DFT results

1. w-boron nitride, +1.5% axial strain in the [0001] direction: r2SCAN volume per atom 6 Å³/atom [measured: unstrained BN (F-43m): volume = 5.91 Å³/atom (diffraction)]
2. TaHfC2 (No. 10), P4/mmm-ordered: PET-MAD-S 1.6 (machine-learned potential) volume per atom 12 Å³/atom
3. demicheleite-(Br) (BiSBr) (Pnma): PET-OMat-S+D3(BJ) (machine-learned potential) volume per atom 27 Å³/atom [measured: volume = 26.00 Å³/atom (diffraction)]
4. AgLiCl2 (No. 166), -2% axial strain in the [0001] direction: r2SCAN volume per atom 19 Å³/atom
5. Ni2PtFe (No. 47), +2.4% (001) biaxial strain: PET-OMat-S (machine-learned potential) volume per atom 13 Å³/atom
6. Hf3SrO6 (No. 155): MACE-MPA-0 (machine-learned potential) volume per atom 13 Å³/atom
7. Sn3CGe2 (No. 119), +0.75% (001) biaxial strain: PBE volume per atom 25 Å³/atom
8. MgCaF4 (No. 36), P = 8 GPa: PBE volume per atom 12 Å³/atom